Simulation summary

DD-r²SCANH with spin-orbit coupling gives NaLiMoO4 (P4_122, #91) a calculated VBM–CBM gap of 7.51 eV. r2SCAN gives Y2O2(CO3) (C2/c, #15) an average volume per atom of 12.1 Å^3/atom. r2SCAN predicts that NbCo2B (Cmcm, #63) has a net magnetization of 0.00 Bohr magnetons per atom. r2SCAN gives AcCuSe2 (Cmc2_1, #36) an average volume per atom of 25.2 Å^3/atom. r²SCAN+rVV10 predicts that NbOCl3 (P-42_1m, #113) has a calculated VBM–CBM gap of 3.16 eV. r2SCAN gives the (100) surface of TaVO5 (Pnma) an IP of 8.55 eV. r²SCAN+rVV10 predicts that HfHg (P4/mmm, #123) has a formation energy of -0.13 eV per atom. r2SCAN predicts that B2 MgTl (Pm-3m, #221) has a theoretical density of 7.93 g/cc, an energy above the convex hull of competing phases of 12 meV per atom, a cohesive energy of the solid of 1.93 eV per atom and an electronic density of states at the Fermi level N(EF) of 0.34 per eV per atom. r2SCAN gives a NaNi2As2(111) slab (C2/m, #12) (non-spin-polarized) a work function φ of 4.12 eV. HSE (33% exact exchange) with charged-cell correction predicts that GaP with 10^19 beryllium dopant atoms per cubic centimetre, synthesized at 1000 °C with the anion share set to 0.58 has an acceptor level above the valence band maximum of 0.0392 eV. PBE predicts that a B19 MoIr(001) slab has a work function φ of 5.00 eV. HSE06 predicts that Ra3Ga2O5Br2 (I4/mmm, #139) has a calculated VBM–CBM gap of 2.19 eV. r2SCAN predicts that SrPbTi2O6 (R3, #146) has an energy gain upon hole self-trapping of 0.36 eV and an energy of the self-trapped hole level above the valence band maximum of 1.24 eV. DD-r²SCANH with spin-orbit coupling predicts that RbAlP2O6Cl2 (P-3m1, #164) has a calculated VBM–CBM gap of 8.86 eV. r2SCAN predicts that an oxygen self-interstitial (O_i) in NaBa2VO5 (P2_1/m, #11) has a single-atom oxygen binding energy in the host of 0.62 eV, a volume change on inserting one O atom of 17.9 Å3 and a Δμ_tot of the cell upon incorporation of a single O atom of 0.00 μB. r2SCAN gives Hf2Tl2B (P-3m1, #164) (face: (0 0 1)) a ⟨γ⟩_Wulff of 1.12 J m⁻², a flatness of the Wulff polyhedron of 1.64, an elongation of the Wulff shape of 1, an energy of formation of a 5 nm nanocrystal of -0.121 eV per atom and an A({0001})/A_total from the Wulff construction of 32 %. r²SCAN+rVV10 predicts that a CsHf2N3(0001) slab (P-3m1, #164) has an IP of 1.20 eV. VASP (PBE+U) gives Al11Ga25N36:Ba a trap energy ET − EV of 1.351 eV, a DLTS peak temperature Tm of 661 K, a luminescence photon energy of 2.03 eV and a radiative capture coefficient for electrons of 0.124 10⁻¹³ cm³/s. PBE predicts that a BaLa4InN4(010) slab (Cmmm, #65) has a γ_surf of 0.15 J m⁻². Our DFT code (PBEsol) predicts that Si: silicon with 1 Al and 1 F added, in charge state +1, structure dd8a9e has an E − E_start of 0.18 eV. Our DFT code (PBE) predicts that the Au3Pd/Pt/Au(111) surface (T = 200 °C) has an εd − EF of -2.90 eV, a lowest energy of exchange with the subsurface layer of -0.05 eV, an atop CO C-O stretch of 2064 cm-1 and a thermal desorption temperature of 472 K. VASP (PBEsol) predicts that WSe2 with 10^20.6 tantalum dopant atoms per cubic centimetre, synthesized at 950 °C with the anion share set to 0.8 (remark: in holes, at the solubility limit) has a doping limit in cm⁻³ (log10) of 20.98. HSE06 predicts that BiInGeO6 (P312, #149) has a calculated VBM–CBM gap of 2.19 eV. PBEsol rigid separation gives the TaC-gated stack (high-k: 2.3 nm HfO2, IL: 0.5 nm SiO2) incorporating 3 N (O plane) and 3 Ru (contact plane) a work of separation W_sep of 6.08 J m⁻². VASP (r²SCAN) gives SiC containing 1×10¹⁶ phosphorus atoms/cm³ at a strain of +0.6% (remark: the next with an even envelope) an energy difference between the ground state and the next level of 32.4 meV. PBE perturbation theory gives zeolitic SiGeO4 (IZA code LAU) with S at 1 bridging sites a refractive index of 1.499. r2SCAN gives PaUAs4 (P2_1/m, #11) a formation energy of -0.92 eV per atom. r2SCAN gives HgAl2S4 (Fd-3m, #227) an average volume per atom of 19.6 Å^3/atom. In experiments on HgAl2S4 (I-4), the volume is 22.07 Å³/atom (diffraction). r2SCAN gives RbGaO2 (R-3m) a formation energy of -1.77 eV per atom. r²SCAN+rVV10 gives Li2PdSb (F-43m) a theoretical density of 6.38 g/cc, an energy above the convex hull of competing phases of -14 meV per atom, a cohesive energy of the solid of 3.30 eV per atom and an electronic density of states at the Fermi level N(EF) of 0.31 per eV per atom. r2SCAN predicts that Th2ZnAs2O2 (P-4m2) has a theoretical density of 8.80 g/cc, an energy above the convex hull of competing phases of -22 meV per atom and a cohesive energy of the solid of 5.93 eV per atom. r²SCAN+rVV10 gives MnOCl (P2_1/m, #11) a site magnetic moment (max.) of 3.23 μB, a volume magnetization μ0M of 0.00 T and a lowest energy among non-FM spin configurations, referenced to FM of -51 meV per magnetic atom.